Simulation summary

## magnesium chromium zirconium telluride (MgCr2ZrTe5) (space group C2/m, #12)
r2SCAN+rVV10 results
cell volume per atom: 26.0 A^3/atom

## zirconium germanide (Zr2Ge3) (space group Imma, #74)
r²SCAN results
cell volume per atom: 18.5 A^3/atom

## Sn3SiO5 (space group C2, #5)
r2SCAN+rVV10 results
cell volume per atom: 15.7 A^3/atom

## ZnGa2SiS6 (space group Cc, #9)
r2SCAN+rVV10 results
cell volume per atom: 20.7 A^3/atom

## yttrium nickel sulfide (Y2Ni2S5) (space group P3, #143)
r2SCAN+rVV10 results
cell volume per atom: 20.4 A^3/atom

## copper mercury beryllium oxide (Cu2HgBeO5) (space group C2/m, #12)
r2SCAN+rVV10 results
cell volume per atom: 12.1 A^3/atom

## calcium manganese nitride (CaMnN2) (space group P21/c, #14)
GGA-PBEsol results
cell volume per atom: 12.8 A^3/atom

## yttrium magnesium hydride (Y7Mg2H10) (space group I4/mmm, #139)
r²SCAN results
cell volume per atom: 15.2 A^3/atom

## BeCN2 (space group Pna21, #33)
r2SCAN+rVV10 results
cell volume per atom: 6.1 A^3/atom

## KAl2Bi intermetallic (space group Cmcm, #63), no spin
r²SCAN results
cell volume per atom: 29.3 A^3/atom

## Heusler Co2MnSi
r2SCAN+rVV10 results
cell volume per atom: 10.8 A^3/atom
measured: volume 11.09 Å³/atom (diffraction)

## Ti2AsF (space group Pc, #7)
r2SCAN+rVV10 results
cell volume per atom: 15.2 A^3/atom

## Li2B3ON3 (space group Pm, #6)
r²SCAN results
cell volume per atom: 8.3 A^3/atom

## Bi2SiS5 (space group P21/c)
r2SCAN+rVV10 results
cell volume per atom: 26.4 A^3/atom

## BaSrTi2O6 (space group P4/mmm)
B3LYP results
cell volume per atom: 12.6 A^3/atom

## MnFe2IrO6 (space group C2/m)
r2SCAN+U results
cell volume per atom: 10.9 A^3/atom

## zinc titanium telluride (Zn2TiTe4) (space group P4/mmm, #123)
r2SCAN+rVV10 results
cell volume per atom: 26.1 A^3/atom

## SnGeSi2 (space group P-1), no spin
r²SCAN results
cell volume per atom: 24.4 A^3/atom

## La2SbO5 (space group P-1)
r2SCAN+rVV10 results
cell volume per atom: 14.5 A^3/atom

## magnesium zinc nickel oxide (Mg2Zn2NiO5) (space group R-3m, #166)
r2SCAN+U results
cell volume per atom: 9.4 A^3/atom

## LiZn2ScS4 (space group P3m1)
r2SCAN+rVV10 results
cell volume per atom: 18.6 A^3/atom

## Sr3PtN2S2 (space group Pm, #6)
r²SCAN results
cell volume per atom: 24.2 A^3/atom

## LaGa3O3 (space group P-1)
r²SCAN results
cell volume per atom: 16.6 A^3/atom

## Co2Sb2O5 (space group Pnnm, #58)
r2SCAN+U+rVV10 results
cell volume per atom: 14.4 A^3/atom

## La2AlO4 (space group I4/mmm)
r²SCAN results
cell volume per atom: 12.8 A^3/atom

## Mg2CoH7 (space group Fm-3m)
r²SCAN results
cell volume per atom: 6.5 A^3/atom

## manganese gallium silicide (MnGaSi) (space group P4/nmm, #129)
r²SCAN results
cell volume per atom: 14.1 A^3/atom

## scandium tantalum boride (ScTaB4) (space group Immm, #71)
r²SCAN results
cell volume per atom: 9.4 A^3/atom

## tin arsenide (Sn3As4) (space group P-3m1, #164)
r2SCAN+rVV10 results
cell volume per atom: 27.7 A^3/atom

## Ti2SiN4 (space group R-3)
r²SCAN results
cell volume per atom: 12.6 A^3/atom

## chalcopyrite ZnSnN2 (space group I-42d, #122)
r2SCAN+rVV10 results
cell volume per atom: 13.4 A^3/atom

## SiN2 (space group I-4m2, #119)
r²SCAN results
cell volume per atom: 9.5 A^3/atom